[r2SCAN+U] Tl2NiPdF6 (space group P4/mmm, tetragonal): calculated smallest direct gap = 1.92 eV
[r2SCAN+U] VSiF6 (space group Fm-3m, cubic) (remark: the magnetic order is undecided): total magnetic moment per atom = 0.0 Bohr magnetons per atom
[r2SCAN+D4] aurous chloride (space group Cmcm, orthorhombic): ΔHf = -0.3 eV/atom; vs experimental value: AuCl (I41/amd): formation enthalpy -35 kJ/mol (298 K, thermochemical tables)
[r2SCAN] KMgNiF7 (space group C2/m, monoclinic): ρ_calc = 3.25 g/cc
[PBE] CsKSiF6 (space group F-43m, cubic): ΔHf = -3.1 eV/atom
[r2SCAN+U] BaCoWO6 (space group P312, trigonal): maximum local magnetic moment = 1.00 Bohr magnetons, saturation magnetization = 0.00 T, energy by which FM order is favored over the best competing order = -1 meV per magnetic atom
[r2SCAN] TiFeGe (space group Pnma): maximum local magnetic moment = 2.49 Bohr magnetons, saturation magnetization = 0.55 T, absolute value of the spin polarization at EF = 43 %, energy by which FM order is favored over the best competing order = 44 meV per magnetic atom
[r2SCAN+U] Bi2FeAlO6 (space group R3, rhombohedral): ΔHf = -1.9 eV/atom